Pb4Bi2S7 (Cmcm) by r²SCAN+rVV10 → formation energy -0.58 eV per atom
trigonal La3Te2S (P-3m1, No. 164) by DFT (LDA) → formation energy -1.82 eV per atom
BaGd2MgO5 (Immm) by DFT-HSE06 → calculated band gap 4.37 eV
La2MoO6 (I-42m) by r²SCAN+rVV10 → volume 16.4 Å³ per atom [measured: volume 14.85 Å³/atom (diffraction)]
tetragonal CsMn2P2 (I4/mmm, No. 139) by DFT-r2SCAN → volume 24.4 Å³ per atom [measured: volume 23.87 Å³/atom (diffraction)]
monoclinic BaSr2I6 (C2/c, No. 15) by r²SCAN+rVV10 → density 4.38 g/cm³, energy above competing phases 29 meV/atom, cohesive energy 3.61 eV/atom
tetragonal ScFeC2 (P4/nmm, No. 129) by DFT-r2SCAN → net magnetic moment 0.00 μB per atom
monoclinic Pb3GeO5 (P2_1, No. 4) by r²SCAN+rVV10 → formation energy -1.50 eV per atom
orthorhombic MnPdGe (Pnma, No. 62) by DFT-r2SCAN → mean energy of a set of vacancies 0.85 eV
Cs4Sc3GaP8S28 (C2) by HSEsol → volume 26.1 Å³ per atom
CsCl-type iron monoaluminide, no spin by DFT-r2SCAN → formation energy -0.07 eV per atom [measured: FeAl (Pm-3m): formation enthalpy -50 kJ/mol (thermochemical measurement)]
monoclinic Mn2Ga2Sn (C2/m, No. 12), (201) slab by DFT-r2SCAN → work function 4.17 eV
rhombohedral SrHfZr2N4 (R3m, No. 160) by DFT-r2SCAN → net magnetic moment 0.00 μB per atom
hexagonal CoGa2Al6 (P-62m, No. 189), P interstitial (P_i) by DFT-r2SCAN → volume that one added P atom takes up 22.3 Å³, change of the cell's net moment with one P atom added 0.00 μB
rhombohedral Ca3MgPt8 (R3m, No. 160) by DFT-r2SCAN → net magnetic moment 0.00 μB per atom
tetragonal Ni5GaAl2 (I4/mmm, No. 139) by DFT-r2SCAN → density 7.60 g/cm³, energy above competing phases 53 meV/atom, cohesive energy 4.61 eV/atom, states at Fermi level 0.60 per eV per atom